Calculated properties

YScCuIn (F-43m) by GGA-PBEsol -> bulk modulus K 77 GPa
rhombohedral Sb2Te3 (R-3m), +3.6% shear strain between [11-20] and [0001] by LDA (remark: without LO-TO splitting) -> highest Γ-point phonon frequency 169 cm-1; vs observed: unstrained Sb2Te3 (rhombohedral, R-3m): highest zone-centre phonon 165 cm⁻¹ (Raman spectroscopy)
AgMgSr2 (R3m) by HSE (remark: without LO-TO splitting) -> highest Γ-point phonon frequency 219 cm-1
PbSrSSe (R3m) by HSE -> theoretical smallest direct gap 2.303 eV, hole conductivity effective mass (directional harmonic mean) 0.379 m_e
CdZn2SSe2 (Cm) by GGA-PBEsol (remark: doubtful) -> average electronic part of the relative permittivity 7.184, lattice thermal conductivity at 300 K, averaged over x, y and z 8.020 W/(m K), direction-averaged lattice contribution to the thermal conductivity at 300 K with every element isotopically pure 8.219 W/(m K), direction-averaged n(0) 2.680
Ca4PBiBr2 (P2/m) by MS-B86bl -> E_f -1.40 eV per atom
SnCa2GeCl8 (P-1) by LDA -> effective mass of electrons 0.71 m_e
fluorite-type iron disilicide, ε_biax = +1% in the (111) plane, all other strains zero by MACE-MPA-0 (machine-learned potential) -> lowest ω_opt(Γ) (< 0 if imaginary) 250.0 cm-1
In2CdBa2O6 (C2/m) by HSE -> E_f -1.63 eV per atom
Cu2ScY (P4/mmm) by LDA -> E_f -0.24 eV per atom
Mg2PN3 (Cmc21), +2% biaxial strain in the (100) plane, other dimensions held by TM -> strain-induced change in total energy 8.903 meV/atom, average in-plane stress (σxx + σyy)/2 (tensile > 0) 6.721 GPa
Ru2AlB2 (P4/mbm) by GGA-PBEsol -> mean density of states in a window of roughly ±0.2 eV centred on EF 0.395 states/eV per atom, GH 64.28 GPa, Young's modulus (Voigt–Reuss–Hill average) 179.4 GPa, elastic constant C11 337.8 GPa, elastic constant C12 293.5 GPa, elastic constant C13 196.4 GPa